DFT results

GGA-PBE run on FeB-type TiSi (space group Pnma), +3% biaxial strain in the (100) plane, other dimensions held finished: DOS within ~0.2 eV of E_F = 0.327 states/eV per atom
PW91 run on ordered PbZr0.5Ti0.5O3 (space group Pmm2, No. 25) finished: calculated E_g = 2.30 eV
r²SCAN run on In2Sn2O7 (space group Fd-3m, No. 227), at a pressure of 6 GPa finished: volume per atom = 11.9 Å³/atom
DFT-LDA run on caesium lithium molybdate (CsLiMoO4) (space group I-4, No. 82) finished: calculated lowest direct bandgap = 4.776 eV; vs measured: CsLiMoO4 (F-43m): optical gap = 4.2 eV (single crystal, optical absorption edge)
GGA-PBEsol run on Pb3Si5C4 (space group P3m1, No. 156), at a pressure of 12 GPa finished: volume change = -10.06 %
GGA-PBEsol run on HfSnO4 (space group P21/c, No. 14) finished: calculated density = 8.085 g/cm³, average nearest-neighbour interatomic distance = 2.068 Å, unit-cell edge length a = 5.788 Å, b lattice parameter = 4.797 Å, length of lattice vector c = 5.770 Å, β angle of the conventional unit cell = 112.2 degrees
RPBE run on antiperovskite Mn3ZnC (space group Pm-3m, No. 221) finished: DOS within ~0.2 eV of E_F = 0.600 states/eV per atom, electron spin polarization in an energy window around E_F = -37.80 %, max. atomic spin moment m_s = 2.315 μ_B; vs measured: ordered moment = 1.6 μB (cubic, for Mn, ferromagnetic cubic phase, between 233 K and 380 K)
SevenNet-0 (machine-learned potential) run on ordered CdSe0.5S0.5 (space group P-4m2, No. 115), (001) in-plane biaxial strain of +0.75% (remark: without LO-TO splitting) finished: highest optical phonon frequency at Γ = 228 cm⁻¹
PET-OMat-S (machine-learned potential) run on ordered CuCrP0.5As0.5 (space group P4mm, No. 99) finished: volume per atom = 13.2 Å³/atom
DFT-LDA run on PtFe (space group Pm-3m) (remark: not the ground state) finished: calculated density = 15.73 g/cm³, average nearest-neighbour interatomic distance = 2.582 Å, unit-cell edge length a = 2.981 Å, avg. NN distance at the Pt site (8 neighbors) = 2.582 Å; vs measured: PtFe (tetraferroplatinum, tetragonal, P4/mmm): density = 15.16 g/cm³
GGA-PBE run on AlIn4GaTe3Se3, 2D form, biaxial in-plane strain ε = -1.5% (remark: doubtful) finished: ionization potential = 5.52 eV
PET-OMat-S (machine-learned potential) run on CaMnPb2 (space group I4/mmm, No. 139) (remark: not the ground state) finished: C44 = 1.88 GPa, Voigt-Reuss-Hill Poisson ratio ν_VRH = 0.385
GGA-PBEsol run on Ge6TeSe5 (space group Cm) finished: distance from tellurium to the closest atom in its first coordination shell = 2.806 Å, maximum distance from Te to its first-shell neighbors = 2.995 Å
r²SCAN+D3(BJ)-ATM run on Bi4O3S3 (space group C2) finished: calculated lowest direct bandgap = 1.747 eV
GGA-PBE run on TiTaC2 (space group R-3m, No. 166), +2% strain applied along the [0001] axis finished: DOS within ~0.2 eV of E_F = 0.302 states/eV per atom, avg. Fermi velocity v_F = 6.754 10⁵ m/s
MACE-MPA-0 (machine-learned potential) run on Ir3Pb (space group Pm-3m, No. 221) finished: volume per atom = 16.6 Å³/atom
GGA-PBE run on Mn6Pt5Cu (space group Pmmm, No. 47), under biaxial strain of -2.4% in the (010) plane, other dimensions fixed finished: DOS within ~0.4 eV of E_F = 0.653 states/eV per atom, electron spin polarization in an energy window around E_F = -16.30 %, max. atomic spin moment m_s = 3.709 μ_B, E_strain = 20.27 meV per atom
MACE-MPA-0 (machine-learned potential) run on Ni6GeSi2 (space group P-62m, No. 189) finished: lowest ω_opt(Γ) (< 0 if imaginary) = 127.6 cm⁻¹
GGA-PBEsol run on niobium oxydiiodide (NbOI2), 2D form (remark: doubtful) finished: electron effective mass = 0.38 m0
PET-OMAD-S+D3(BJ) (machine-learned potential) run on K2PdC2 (space group P-3m1, No. 164) finished: volume per atom = 22.2 Å³/atom
DFT-LDA run on NaMnAs (space group P4/nmm), +1.2% biaxial strain in the (110) plane finished: volume per atom = 18.5 Å³/atom; vs measured: unstrained NaMnAs (P4/nmm): volume = 20.87 Å³/atom (diffraction)
SevenNet-l3i5 (machine-learned potential) run on YGa2AlN4 (space group P-42m, No. 111) finished: K_0 = 154 GPa
MACE-MPA-0 (machine-learned potential) run on Ni3Sn (space group Pmmn, No. 59) finished: volume per atom = 12.9 Å³/atom; vs measured: Ni3Sn (Fm-3m): volume = 13.37 Å³/atom (diffraction)
optB88-vdW run on Sn2Si4C3Ge3 (space group P3m1) finished: DOS within ~0.4 eV of E_F = 0.254 states/eV per atom
Tersoff (force field) run on 4H-carborundum, (0001) in-plane biaxial strain of -1.2% finished: E_strain = 5.686 meV per atom, average of the two in-plane principal stresses (tension taken as positive) = -7.469 GPa
r²SCAN+rVV10 run on Pb2TiSnO6 (space group I4/m, No. 87) finished: calculated lowest direct bandgap = 2.725 eV
GW (G0W0 from PBE) run on KNbSe2 (space group P63/mmc), -3% biaxial strain in the (0001) plane, other dimensions held finished: calculated lowest direct bandgap = 1.726 eV
GGA-PBEsol run on vanadium(IV) carbide (VC) (space group Fm-3m, No. 225), at the lattice parameters of TaC finished: average nearest-neighbour interatomic distance = 2.222 Å, avg. NN distance at the V site (6 neighbors) = 2.222 Å
DFT-LDA run on cobalt dichloride (CoCl2), 2D form, biaxial in-plane strain ε = +3.6% finished: lowest ω_opt(Γ) (< 0 if imaginary) = 149.9 cm⁻¹
SevenNet-0+D3(BJ) (machine-learned potential) run on ordered Bi2Se1.5Te1.5 (space group Pm, No. 6), (001) in-plane biaxial strain of +1.5% finished: volume per atom = 29.9 Å³/atom
GLLB-SC run on ordered Ge0.75Si0.25 (space group R3m, No. 160) finished: calculated lowest direct bandgap = 0.707 eV
GGA-PBE run on RuCoNi2Al4 (space group Pmmm, No. 47) (remark: doubtful: it includes the strain energy of another functional's geometry) finished: formation energy per atom = -0.62 eV per atom